Mg₂Mn₂N in No. 123 was studied in PET-OMat-S (machine-learned potential) (remark: not the ground state; without LO-TO splitting), where its highest-frequency Γ mode without LO–TO splitting equals 500 cm⁻¹.
In the lab, HfO2 (P21/c) at ambient pressure shows a highest zone-centre phonon of 773 cm⁻¹ (Raman scattering). m-hafnium oxide (at 9 GPa) was studied in PBEsol (remark: without LO-TO splitting), where its highest-frequency Γ mode without LO–TO splitting equals 781 cm⁻¹.
Within SevenNet-l3i5 (machine-learned potential), Sn₅Ge₄Si in No. 160 (remark: without LO-TO splitting) is found to have a highest-frequency Γ mode without LO–TO splitting of 300 cm⁻¹.
Within SevenNet-l3i5 (machine-learned potential), rock-salt ZrN in Fm-3m (at 7.5 GPa) (remark: without LO-TO splitting) is found to have a highest-frequency Γ mode without LO–TO splitting of 491 cm⁻¹.
TiOSe in No. 216 was studied in PBEsol (remark: without LO-TO splitting), where its highest-frequency Γ mode without LO–TO splitting equals 269 cm⁻¹.
Within r2SCAN+D3(BJ)-ATM, InGa₅P₆ in No. 8 (+3% (001) biaxial strain) (remark: without LO-TO splitting) is found to have a highest-frequency Γ mode without LO–TO splitting of 372 cm⁻¹.
Within PET-OMAD-S (machine-learned potential), AlGa₃N₄ in No. 156 (uniaxially strained by -0.75% along [112̄0]) (remark: without LO-TO splitting) is found to have a highest-frequency Γ mode without LO–TO splitting of 749 cm⁻¹.
Pb₂ZrSnO₆ in No. 99 was studied in SevenNet-l3i5 (machine-learned potential) (remark: without LO-TO splitting), where its highest-frequency Γ mode without LO–TO splitting equals 725 cm⁻¹.
Within PET-OMAD-S (machine-learned potential), GaAl₂ in No. 164 (uniaxially strained by +1.5% along [0001]) (remark: without LO-TO splitting) is found to have a highest-frequency Γ mode without LO–TO splitting of 263 cm⁻¹.
In the lab, PbSe (Fm-3m) shows a zone-centre TO phonon of 44 cm⁻¹ (300 K). rock-salt PbSe in Fm-3m was studied in PET-OMat-S (machine-learned potential) (remark: without LO-TO splitting), where its highest-frequency Γ mode without LO–TO splitting equals 25 cm⁻¹.
Within MACE-MPA-0 (machine-learned potential), Ca₃HfTi₂O₉ in No. 164 (remark: without LO-TO splitting) is found to have a highest-frequency Γ mode without LO–TO splitting of 886 cm⁻¹.
Ca2SnSb in Amm2 was studied in PET-OMAD-S (machine-learned potential) (remark: without LO-TO splitting), where its highest-frequency Γ mode without LO–TO splitting equals 196 cm⁻¹.
As measured, CdSe (zincblende, F-43m) at ambient pressure has a zone-centre TO phonon of 169 cm⁻¹ (300 K). Within Stillinger-Weber (force field), zinc-blende cadmium selenide in No. 216 (at 4 GPa) (remark: without LO-TO splitting) is found to have a highest-frequency Γ mode without LO–TO splitting of 275 cm⁻¹.
Within r2SCAN, zinc-blende mercuric oxide (remark: without LO-TO splitting) is found to have a highest-frequency Γ mode without LO–TO splitting of 189 cm⁻¹.
Within LDA, NaAlSSe in No. 160 (remark: without LO-TO splitting) is found to have a highest-frequency Γ mode without LO–TO splitting of 592 cm⁻¹.
CdSiBi₂ in No. 156 was studied in MACE-MPA-0 (machine-learned potential) (remark: without LO-TO splitting), where its highest-frequency Γ mode without LO–TO splitting equals 256 cm⁻¹.
LiFeN in No. 186 was studied in PBE (remark: without LO-TO splitting), where its highest-frequency Γ mode without LO–TO splitting equals 717 cm⁻¹.
Experiment gives unstrained CsO2 (I4/mmm) a highest zone-centre phonon of 1137 cm⁻¹ (300 K, Raman). Within PBEsol, tetragonal cesium superoxide in No. 139 ((001) biaxial strain, ε∥ = -3.6%, ε⊥ = 0) (remark: without LO-TO splitting) is found to have a highest-frequency Γ mode without LO–TO splitting of 1189 cm⁻¹.
cubic perovskite rubidium magnesium fluoride was studied in r2SCAN (remark: without LO-TO splitting), where its highest-frequency Γ mode without LO–TO splitting equals 405 cm⁻¹.
Within PET-OMat-S (machine-learned potential), InGaPSb in No. 156 (remark: without LO-TO splitting) is found to have a highest-frequency Γ mode without LO–TO splitting of 309 cm⁻¹.
Al₄P₃As in No. 38 was studied in PET-OMat-S (machine-learned potential) (remark: without LO-TO splitting), where its highest-frequency Γ mode without LO–TO splitting equals 418 cm⁻¹.
Si₃GeSn₂ in No. 44 was studied in GFN1-xTB (tight binding) (remark: without LO-TO splitting), where its highest-frequency Γ mode without LO–TO splitting equals 442 cm⁻¹.
Within PBEsol, BeZnS2 in R3m (+3% biaxial strain in the (0001) plane, other dimensions held) (remark: without LO-TO splitting) is found to have a highest-frequency Γ mode without LO–TO splitting of 552 cm⁻¹.
Within PBEsol, GaAlNP in No. 156 (remark: without LO-TO splitting) is found to have a highest-frequency Γ mode without LO–TO splitting of 659 cm⁻¹.
CoCdSi₂As₂ in No. 160 was studied in SevenNet-l3i5 (machine-learned potential) (remark: without LO-TO splitting), where its highest-frequency Γ mode without LO–TO splitting equals 365 cm⁻¹.
Within r2SCAN, ScAl₃N₄ in No. 25 (remark: without LO-TO splitting) is found to have a highest-frequency Γ mode without LO–TO splitting of 762 cm⁻¹.
Y2ScGaN4 in R3m was studied in MACE-MPA-0 (machine-learned potential) (remark: without LO-TO splitting), where its highest-frequency Γ mode without LO–TO splitting equals 567 cm⁻¹.
Within MACE-MPA-0 (machine-learned potential), BiSbO₂S₂ in No. 65 (remark: without LO-TO splitting) is found to have a highest-frequency Γ mode without LO–TO splitting of 494 cm⁻¹.
Ta₂NbPO₁₀ in No. 6 was studied in PET-OMAD-S (machine-learned potential) (remark: without LO-TO splitting), where its highest-frequency Γ mode without LO–TO splitting equals 1242 cm⁻¹.
Within PBE+D3(BJ), Sb₂Se₂Te in No. 160 (remark: without LO-TO splitting) is found to have a highest-frequency Γ mode without LO–TO splitting of 191 cm⁻¹.
Within PET-OMat-S (machine-learned potential), SrTiGa₄ in No. 191 (remark: without LO-TO splitting) is found to have a highest-frequency Γ mode without LO–TO splitting of 252 cm⁻¹.
As measured, unstrained BP (zinc blende, F-43m) has a highest zone-centre phonon of 794 cm⁻¹ (300 K, Raman scattering). Within r2SCAN+D3(BJ)-ATM, zinc-blende boron phosphide (+1.5% (001) biaxial strain) (remark: without LO-TO splitting) is found to have a highest-frequency Γ mode without LO–TO splitting of 808 cm⁻¹.